Si2GeC in Cm was studied in PBEsol, where its a equals 12.60 Å, its unit-cell edge length b equals 3.450 Å, its lattice parameter c equals 6.121 Å, its density equals 3.885 g/cm^3, its average nearest-neighbor distance equals 2.039 Å and its lattice angle β of the conventional cell equals 115.2 °. Within PBEsol, a free-standing 2D crystal of Mo1 Te2 is found to have an E_vac − E_CBM of 3.71 eV. Within optB86b-vdW, Cu9 Ni1 Pt2 in P4/mmm, tetragonal (remark: doubtful) is found to have a density of electronic states g(E) within roughly 0.4 eV on either side of the Fermi level of 0.465 states/eV per atom. Within PBEsol, Al6 Co1 Cu4 Ru1 in P2/m, monoclinic (at p = 3 GPa) is found to have a largest Al–ligand distance in the first coordination shell of 3.127 Å and a volume change of -2.132 %. ordered Ge0.5Si0.5O2 in P-4m2, tetragonal (at p = 5 GPa) was studied in PBEsol, where its density equals 4.541 g/cm^3 and its average nearest-neighbor distance equals 1.710 Å. LuNbO4 in P-4m2 was studied in PBE, where its density equals 8.127 g/cm^3, its average nearest-neighbor distance equals 2.068 Å, its a equals 3.563 Å, its lattice parameter c equals 5.342 Å and its avg. NN distance at the Lu site (4 neighbors) equals 2.129 Å. wurtzite ZnO (at p = 10 GPa) was studied in PBE, where its cell volume per atom equals 11.6 Å³/atom. Experiment gives ZnO (P63mc) at ambient pressure a volume of 11.80 Å³/atom (diffraction). Ni2 O1 Se1 in P4/mmm, tetragonal was studied in PW91 (remark: doubtful), where its softest optical mode frequency at q = 0 (negative if unstable) equals -189.9 cm^-1. Within GFN1-xTB (tight binding), 2H-WSe2 in P6_3/mmc, hexagonal ((0001) biaxial strain, ε_∥ = -4.5%, ε_⊥ = 0) is found to have a strain energy of 53.81 meV per atom and an average in-plane stress (tensile positive) of -11.25 GPa. ordered GaP0.5As0.5 in Pmn2_1, orthorhombic (biaxially strained by -2% in the (001) plane) was studied in r²SCAN (remark: doubtful: the k-points may have missed a band edge, or a crossing of bands), where its effective mass of electrons equals 0.50 m_e. alpha-Mg3Sb2 was studied in PBEsol, where its stiffness matrix element C33 equals 81.81 GPa, its stiffness matrix element C44 equals 17.16 GPa, its Poisson's ratio (Voigt–Reuss–Hill average) equals 0.314, its longitudinal wave velocity of the polycrystalline aggregate equals 4.180 km s⁻¹, its v_t (polycrystal) equals 2.175 km s⁻¹ and its Debye temperature from elastic constants equals 245.2 K. Measurements on it find a longitudinal speed of sound of 3.79 km/s, a transverse speed of sound of 1.98 km/s and a Debye temperature of 241 K (single crystal, calorimetric, T^3 term of low-temperature heat capacity). Within r²SCAN, cubic CaZrO3 (at p = 3 GPa) (remark: without LO-TO splitting) is found to have a highest phonon wavenumber at q = 0 (without LO–TO splitting) of 636 cm^-1. Within LDA, B5 Ga1 N6 in P-62m, hexagonal (biaxially strained by -1.6% in the (11-20) plane) is found to have an effective mass of electrons of 0.93 m_e. Pt8Ge3Si5 in Cm (on the lattice of Ni8Ge3Si5) was studied in PBE, where its density of electronic states g(E) within roughly 0.4 eV on either side of the Fermi level equals 0.205 states/eV per atom. Within PBE+D3(BJ), R-Nb2O5 (remark: doubtful) is found to have an average nearest-neighbor distance of 1.861 Å and a shortest distance between niobium and a neighbouring atom of 1.785 Å. Ge1 Ta1 in P6_3/mmc, hexagonal (optimized at 4 GPa, initially NiAs-type) was studied in PBEsol, where its cell volume per atom equals 16.1 Å³/atom. Within HSE06@PBE, Hf1 O6 Sn1 Sr2 in P4/mmm, tetragonal (at p = 3 GPa) is found to have a calculated band gap of 4.26 eV. Within PBEsol, C1 In2 N1 Ti4 in P-3m1, trigonal (+3% uniaxial deformation along [11-20], cell otherwise fixed) is found to have a density of electronic states g(E) within roughly 0.2 eV on either side of the Fermi level of 0.393 states/eV per atom, a strain energy of 10.65 meV per atom and an axial stress under uniaxial loading (tensile positive) of 7.922 GPa. Within r²SCAN+D3(BJ), a free-standing 2D crystal of ordered AlTe0.5Se0.5 is found to have a calculated band gap of 1.99 eV. Within PBEsol, anti-NiAs-type NbN (biaxially strained by +2% in the (0001) plane) (remark: without LO-TO splitting) is found to have a highest phonon wavenumber at q = 0 (without LO–TO splitting) of 644 cm^-1. Within RPBE, GaIn2As3 in Cmcm (at 6 GPa) is found to have a density of electronic states g(E) within roughly 0.4 eV on either side of the Fermi level of 0.472 states/eV per atom. As1 B5 Sb4 in R3m, rhombohedral was studied in PBEsol, where its calculated minimum vertical band gap equals 0.788 eV. As1 Br1 Sn2 in Pmn2_1, orthorhombic was studied in LDA (remark: doubtful: the gap is so narrow that the bands may be inverted), where its hole effective mass (harmonic mean over directions) equals 0.272 m_e. Within GFN1-xTB (tight binding), ordered Ge0.25Si0.75 in C2/m, monoclinic (at p = 4 GPa) is found to have a cell volume per atom of 21.6 Å³/atom.